{"compound": "Ga₅Cu₂Ti₅", "space_group": "No. 12", "method": "r²SCAN", "volume [A^3/atom]": 15.2}
{"compound": "Al₂Cu₂PtRhTi₂", "space_group": "No. 115", "method": "r²SCAN", "volume [A^3/atom]": 14.1}
{"compound": "SnGa₂Ni₉", "space_group": "No. 123", "method": "r²SCAN", "volume [A^3/atom]": 11.6}
{"compound": "PdMgBa₆", "space_group": "No. 38", "method": "r²SCAN", "volume [A^3/atom]": 52.5}
{"compound": "Ta₆Cs₈O₁₉", "space_group": "No. 87", "measured": "volume 20.67 Å³/atom (diffraction)", "method": "r²SCAN", "volume [A^3/atom]": 21.0}
{"compound": "NpCs₄S₄", "space_group": "No. 121", "method": "r²SCAN+rVV10", "volume [A^3/atom]": 39.4}
{"compound": "KAsClF₃", "space_group": "No. 2", "method": "r²SCAN", "volume [A^3/atom]": 19.0}
{"compound": "C₁₄H₄O₆", "space_group": "No. 14", "measured": "volume 10.51 Å³/atom (296 K, diffraction)", "method": "r²SCAN+rVV10", "volume [A^3/atom]": 9.9}